{"formula": "tsumoite (bismuth monotelluride)", "case": "-1% (0001) biaxial strain", "xc": "PBE+D3(BJ)", "lattice parameter a [Å]": 4.374, "unit-cell parameter c [Å]": 24.03, "density [g/cm3]": 8.421, "average distance from each atom to its closest neighbor [Å]": 3.090, "min. Te–1NN distance [Å]": 3.062, "first-shell Te bond distance (max.) [Å]": 3.488, "observed": "unstrained BiTe (P-3m1): a = 6.47 Å (298 K); unstrained BiTe (tsumoite, P-3m1): density = 8.23 g/cm³"}
{"formula": "Mo₃SnS₈", "sg": "Imm2, no. 44", "case": "+2.25% (010) biaxial strain", "xc": "PBE+D3(BJ)", "lattice parameter a [Å]": 3.300, "b [Å]": 23.57, "unit-cell parameter c [Å]": 5.927, "density [g/cm3]": 4.777, "average distance from each atom to its closest neighbor [Å]": 2.439, "min. S–1NN distance [Å]": 2.405}
{"formula": "In₂GeSiO₇", "sg": "Cm, no. 8", "xc": "GGA-PBE", "lattice parameter a [Å]": 6.719, "b [Å]": 8.858, "unit-cell parameter c [Å]": 4.888, "density [g/cm3]": 5.174, "average distance from each atom to its closest neighbor [Å]": 1.774, "lattice parameter β (conventional cell) [deg]": 102.6}
{"formula": "CaCu₅", "sg": "P6/mmm, no. 191", "xc": "GGA-PBEsol", "lattice parameter a [Å]": 5.031, "unit-cell parameter c [Å]": 3.983, "density [g/cm3]": 6.805, "average distance from each atom to its closest neighbor [Å]": 2.538, "observed": "a = 5.092, c = 4.086 Å (CaCu5 type, at 83.1 at.% Cu)"}
{"formula": "yttrium orthoniobate", "sg": "I-4m2, no. 119", "xc": "GGA-PBEsol", "lattice parameter a [Å]": 3.992, "unit-cell parameter c [Å]": 10.94, "density [g/cm3]": 4.682, "average distance from each atom to its closest neighbor [Å]": 2.007, "min. Y–1NN distance [Å]": 2.142, "first-shell Y bond distance (max.) [Å]": 2.142, "observed": "YNbO4 (β-fergusonite, C2/c): density = 5.57 g/cm³ (calculated from cell)"}
{"formula": "magnesium metastannate", "sg": "R32, no. 155", "case": "at a pressure of 5 GPa", "xc": "GGA-PBEsol", "lattice parameter a [Å]": 5.209, "unit-cell parameter c [Å]": 14.02, "density [g/cm3]": 5.777, "average distance from each atom to its closest neighbor [Å]": 2.025, "Mg-site bond length averaged over the 6 nearest neighbours [Å]": 2.095}
{"formula": "TiMoNb₃Ru₅", "sg": "Pm, no. 6", "case": "uniaxial [100] strain of +2%", "xc": "GGA-PBE", "lattice parameter a [Å]": 7.043, "b [Å]": 3.030, "unit-cell parameter c [Å]": 7.357, "density [g/cm3]": 9.872, "average distance from each atom to its closest neighbor [Å]": 2.636, "min. Mo–1NN distance [Å]": 2.558}
{"formula": "MnPtGa", "sg": "P6₃/mmc, no. 194", "case": "uniaxial [1-100] strain of -0.5%", "xc": "GGA-PBEsol", "lattice parameter a [Å]": 4.283, "unit-cell parameter c [Å]": 5.338, "density [g/cm3]": 12.47, "average distance from each atom to its closest neighbor [Å]": 2.539, "min. Mn–1NN distance [Å]": 2.669, "first-shell Mn bond distance (max.) [Å]": 2.822, "observed": "unstrained MnPtGa (P63/mmc): a = 4.334, c = 5.583 Å (single crystal, 300 K, single-crystal X-ray diffraction)"}
{"formula": "CdNiCl₄", "sg": "C2/m, no. 12", "case": "uniaxial [010] strain of +1.2%", "xc": "rVV10", "lattice parameter a [Å]": 11.55, "b [Å]": 3.714, "unit-cell parameter c [Å]": 6.466, "density [g/cm3]": 3.825, "average distance from each atom to its closest neighbor [Å]": 2.481, "min. Cl–1NN distance [Å]": 2.428}
{"formula": "TiNiGeSi", "sg": "Pm, no. 6", "case": "uniaxial [100] strain of +2%", "xc": "GGA-PBEsol", "lattice parameter a [Å]": 6.063, "b [Å]": 2.872, "unit-cell parameter c [Å]": 6.446, "density [g/cm3]": 6.136, "average distance from each atom to its closest neighbor [Å]": 2.427, "min. Si–1NN distance [Å]": 2.347}
{"formula": "alpha-MnTe", "sg": "P63/mmc", "case": "-1% biaxial strain in the (0001) plane", "xc": "GGA-PBE", "lattice parameter a [Å]": 4.046, "unit-cell parameter c [Å]": 6.460, "density [g/cm3]": 6.619, "average distance from each atom to its closest neighbor [Å]": 2.840, "min. Mn–1NN distance [Å]": 2.840, "first-shell Mn bond distance (max.) [Å]": 3.230, "observed": "unstrained MnTe (hP4, P63/mmc): a = 4.14 Å; unstrained MnTe (hexagonal, P63/mmc): density = 6 g/cm³ (298 K)"}
{"formula": "Sc₂InAlN₄", "sg": "C2/m, no. 12", "case": "uniaxial [100] strain of +0.8%", "xc": "GGA-PBE", "lattice parameter a [Å]": 10.44, "b [Å]": 3.178, "unit-cell parameter c [Å]": 5.517, "density [g/cm3]": 5.318, "average distance from each atom to its closest neighbor [Å]": 2.176, "min. In–1NN distance [Å]": 2.267}
{"formula": "L10 NiFe", "case": "at a pressure of 1.5 GPa", "xc": "GGA-PBEsol", "lattice parameter a [Å]": 2.459, "unit-cell parameter c [Å]": 3.528, "density [g/cm3]": 8.913, "average distance from each atom to its closest neighbor [Å]": 2.459, "min. Ni–1NN distance [Å]": 2.459, "first-shell Ni bond distance (max.) [Å]": 2.477, "observed": "NiFe (tetrataenite, P4/mmm) at ambient pressure: density = 8.275 g/cm³ (calculated from cell); NiFe (tetrataenite, tetraauricupride type, P4/mmm) at ambient pressure: a = 2.533, c = 3.582 Å (primitive tetragonal cell, Z=1)"}
{"formula": "AuScO2", "sg": "P63/mmc", "case": "-1.5% biaxial strain in the (0001) plane", "xc": "GGA-PBEsol", "lattice parameter a [Å]": 3.165, "unit-cell parameter c [Å]": 12.24, "density [g/cm3]": 8.569, "first-shell O bond distance (max.) [Å]": 2.092, "ε_zz (z normal to the (0001) plane) [%]": 0.934}
{"formula": "alpha-BiB3O6", "sg": "C2", "case": "+0.75% biaxial strain in the (100) plane", "xc": "GGA-PBE", "lattice parameter a [Å]": 6.846, "unit-cell parameter c [Å]": 6.747, "density [g/cm3]": 4.466, "average distance from each atom to its closest neighbor [Å]": 1.457, "min. B–1NN distance [Å]": 1.345, "first-shell B bond distance (max.) [Å]": 1.507, "observed": "BiB3O6 (C2): a = 7.12, b = 4.995, c = 6.508 Å (four-circle X-ray diffraction, on the paper's own axes); unstrained BiB3O6 (C2): density = 4.9 g/cm³"}
{"formula": "PdPb2", "sg": "I4/mcm", "case": "at 1 GPa", "xc": "GGA-PBEsol", "lattice parameter a [Å]": 6.850, "unit-cell parameter c [Å]": 5.792, "density [g/cm3]": 12.73, "average distance from each atom to its closest neighbor [Å]": 2.930, "min. Pb–1NN distance [Å]": 2.947, "first-shell Pb bond distance (max.) [Å]": 3.652, "observed": "PdPb2 (CuAl2 type, I4/mcm) at ambient pressure: a = 6.849, c = 5.833 Å (X-ray diffraction)"}